Computed values

[PBEsol] As2 Na1 Pb2 Rb1 in P3m1: formation enthalpy = -0.27 eV per atom
[r2SCAN] Co3Al2B2 in Cmmm (remark: doubtful: it includes the strain energy of another functional's geometry): formation enthalpy = -0.35 eV per atom
[HSE06] In1 Pt2 Sb1 Sr1 in P21/m (remark: doubtful: it includes the strain energy of another functional's geometry): formation enthalpy = -0.89 eV per atom
[r2SCAN+rVV10] montroydite (HgO) (remark: doubtful: it includes the strain energy of another functional's geometry): formation enthalpy = -0.43 eV per atom [expt.: formation enthalpy = -90.83 kJ/mol (yellow, orthorhombic, 298 K)]
[LDA] Al1 Hf2 Ru4 Ti1 in Pmmm (remark: doubtful: it includes the strain energy of another functional's geometry): formation enthalpy = -0.73 eV per atom
[PBEsol] Ag1 Al1 Cd1 S4 Zn1 in I-4: formation enthalpy = -0.74 eV per atom
[rev-vdW-DF2] Sn2PtSe6 in R-3, sheet, 1 layer: formation enthalpy = -0.33 eV per atom
[PET-OMAD-S (machine-learned potential)] Li4Sr4As3P in Pm: formation enthalpy = -1.04 eV per atom
[LDA] Al2 As5 Ga3 In1 P1 in R3 (remark: doubtful: it includes the strain energy of another functional's geometry): formation enthalpy = -0.36 eV per atom
[HSE06] HfNi6Si6 in P6/mmm (remark: doubtful: it includes the strain energy of another functional's geometry): formation enthalpy = -0.57 eV per atom
[PBEsol] Mg1 Rh4 Se8 in F-43m: formation enthalpy = -0.47 eV per atom
[vdW-DF-cx] V2W2B3C in Cm (remark: doubtful: it includes the strain energy of another functional's geometry): formation enthalpy = -0.46 eV per atom
[PBEsol] Ba1 Ga1 Zn1 in Pnma: formation enthalpy = -0.34 eV per atom
[PBEsol] Ir5 Sc1 Ti4 in P4/mmm: formation enthalpy = -0.87 eV per atom
[r2SCAN] Fr1 Ga1 P1 in Immm: formation enthalpy = -0.44 eV per atom
[r2SCAN+D3(BJ)] Cu2 La2 O5 in Pbam: formation enthalpy = -2.41 eV per atom
[PET-OMat-S (machine-learned potential)] Mn5 Nb1 Ni2 Ta4 in C2/m: formation enthalpy = -0.18 eV per atom
[HSE06] Y6In2NO in Fm-3m: formation enthalpy = -1.34 eV per atom
[PBEsol] B5 Ga1 P6 in P3m1: formation enthalpy = -0.29 eV per atom
[r2SCAN+D3(BJ)-ATM] Nb1 Pd8 Ti2 in C2/m: formation enthalpy = -0.54 eV per atom
[PBEsol] Bi4 O12 Si3 in I-43d: formation enthalpy = -2.04 eV per atom
[MS0] Ba2 Li3 N4 Nb1 in C2/c (remark: doubtful: it includes the strain energy of another functional's geometry): formation enthalpy = -0.94 eV per atom
[PBEsol] Ta5Ga3 in I4/mcm: formation enthalpy = -0.29 eV per atom [expt.: formation enthalpy = -226.4 kJ/mol (powder, direct synthesis calorimetry at 1373 K)]
[r2SCAN] LaRh2Si2N in I4/mmm: formation enthalpy = -1.26 eV per atom
[HSE06] YHf2Rh3 in P4/mmm (remark: doubtful: it includes the strain energy of another functional's geometry): formation enthalpy = -1.05 eV per atom
[LDA] Cl2 O6 P2 Te1 in P-3 (remark: doubtful: it includes the strain energy of another functional's geometry): formation enthalpy = -1.77 eV per atom
[LDA] MnP-type VS (remark: doubtful: it includes the strain energy of another functional's geometry): formation enthalpy = -1.15 eV per atom [expt.: VS (phase not stated): formation enthalpy = -188 kJ/mol (298 K)]
[PBEsol] Ba1 O6 V2 in C2/m: formation enthalpy = -2.62 eV per atom [expt.: Ba1 O6 V2 (C222): formation enthalpy = -2282 kJ/mol (298 K)]
[PBEsol] As1 Ru5 Ta2 in Pbam: formation enthalpy = -0.38 eV per atom
[HSE06] S2 Se1 Sr8 Te5 in Immm: formation enthalpy = -2.02 eV per atom
[PET-OMat-S (machine-learned potential)] RhPd4Ni4 in I4/mmm: formation enthalpy = 0.03 eV per atom
[MACE-MPA-0 (machine-learned potential)] B3 In1 N4 in P3m1 (remark: doubtful: it relaxed to a cell whose proportions differ from the given one's by over 8%): formation enthalpy = -0.39 eV per atom